According to r2SCAN+SOC, tantalum at the titanium position (TaTi) in HfMoSi₆Ti in P2 (site fraction 1/4) (remark: doubtful: it includes the strain energy of another functional's geometry) has a substitution energy of 0.22 eV.
According to HSE06, the (10-11) surface of PbMn2Cl6 in P-31m (12.4 Å film) has a calculated band gap of 4.10 eV.
At the r2SCAN+D3(BJ) level, a neutral antimony monovacancy (VSb) (site 1 of 2) in BiSb₂ScTe₆ in Cm (30-atom supercell, referenced to the pure elements) shows a formation enthalpy of 1.80 eV.
At the MS0 level, Fe substituting for Ru (site 1 of 2) in Ru2PtCoAl4 in P4/mmm (1 in 8) (remark: doubtful: it includes the strain energy of another functional's geometry) shows a substitution energy of -0.10 eV.
At the PBEsol level, an ultrathin sheet of CaCl₆Mn shows an electron affinity (EA) of 5.87 eV.
According to r²SCAN, the (10-10) surface of UHg2 in P6/mmm (8.8 Å film) has a N(E) within ~0.2 eV of EF of 0.842 states/eV per atom, a DOS spin polarization near EF of 42.79 % and a largest on-site spin moment of 3.262 Bohr magnetons.
At the HSE06 level, a neutral promethium self-interstitial (Pmᵢ) in A-type O₃Pm₂ (supercell of 30 atoms) (remark: 4f levels left out) shows a calculated widest band gap in the vicinity of the Fermi level of 3.901 eV and a calculated energy of the lowest unoccupied state relative to the highest occupied state of 0.000 eV.
According to rigid-ion Morse (force field), Mg2GeO4 in Fddd (remark: without LO-TO splitting) has a maximum zone-center phonon frequency (no LO-TO splitting) of 931 cm⁻¹. Experimentally, Mg2GeO4 (Fd-3m) has a highest zone-centre phonon of 777 cm⁻¹ (powder, Raman).
At the r2SCAN+SOC level, Hf₆NZr₂(111) in Fm3̄m (t_film = 10.3 Å) (remark: doubtful: it includes the strain energy of another functional's geometry) shows an E_surf of 1.88 J/m².
At the PET-OMat-S (machine-learned potential) level, Al₃As₅Ga₂InP in Cm shows an isotropic aggregate VP of 5.144 km/s, a transverse wave speed cT in a polycrystalline solid of 2.965 km/s and a Debye temperature (elastic) of 339.5 K.
According to PBEsol, Ba₂F₆Ni in P3̄m1 has a bulk modulus B0 of 80 GPa.
At the r²SCAN level, a neutral titanium monovacancy (VTi) in S₈SnTi₂W in C2/m (36-atom supercell, referenced to the pure elements) shows a formation enthalpy of 5.91 eV.
At the HSE06 level, the (11-20) surface of AgZn2Ga in R3m (4.4 Å film) shows a calculated band gap of 0.00 eV.
According to HISS, GaN₂Sc(010) in Cm (t_film = 8.4 Å) has a calculated minimum direct band gap of 3.216 eV.
According to PET-OMat-S (machine-learned potential), Sc4CoRh5Sn4 in Pm has a bulk modulus B0 of 126 GPa.
According to PBEsol+DMFT, Ba₂CuO₄ in I4/mmm has a largest local d moment surviving at long times in the paramagnet of 0.026 Bohr magnetons and an instantaneous d-shell moment (maximum over sites) of 0.887 Bohr magnetons.
According to PBEsol, a substitutional rubidium impurity at the potassium site (next to 3 As, 6 K and 1 P) in rhombohedral K4ZnAsP in R3m (1 out of 16) has a substitution energy of 0.07 eV.
At the PET-OMat-S (machine-learned potential) level, HfV3Bi2 in Cmcm shows a Debye temperature (elastic) of 233.7 K.
At the WC level, Al₅Ni₄Ru(110) in C2/m (t_film = 7.7 Å) shows a calculated band gap of 0.00 eV.
According to PBEsol, indium at the germanium position (InGe) in Ge₄N₈SiSn in I4̄ (site fraction 1/8) has a total spin magnetic moment of the cell of 1 Bohr magnetons and a largest on-site spin moment of 0.237 Bohr magnetons.
According to PBEsol, a neutral Ag-on-Ta antisite in TaCo4Ag in F-43m (24-atom cell) has a N(E) within ~0.4 eV of EF of 1.300 states/eV per atom, a DOS spin polarization near EF of -51.61 %, a total spin magnetic moment of the cell of 17.45 Bohr magnetons and a largest on-site spin moment of 1.246 Bohr magnetons.
According to PBEsol, Mg₂NbPd₃(110) in P4/mmm (t_film = 10.3 Å) has an E_surf of 1.62 J/m².
According to rSCAN, CoGe₃Ni₂PdZr₂ in Amm2 (remark: doubtful: it includes the strain energy of another functional's geometry) has an E_f of -0.58 eV per atom.
According to r2SCAN+D4, neutral hydrogen in an interstitial position (Hᵢ) in AgBa₂In₄Zn₃ in P4̄m2 (supercell of 30 atoms) has a N(E) within ~0.4 eV of EF of 0.458 states/eV per atom.